Crystal, Space group, Case, Method, Remark, Result, experiment
TaWMo3P5, P3m1, -, PBEsol, -, formation energy -0.75 eV/atom, -
Co2PdNi, R-3m, (0001) plane strained biaxially by -1%, PBEsol, -, out-of-plane strain ε⊥ for the (0001) orientation 0.679 %, -
hexagonal trilithium antimonide, P6_3/mmc, -, PBE, -, average volume per atom 19.8 Å³ per atom, volume 19.88 Å³/atom (diffraction)
ZnSnSb2 (zinc tin antimonide), P-4m2, -, PBE, without LO-TO splitting, highest-frequency Γ mode without LO–TO splitting 187 cm^-1, -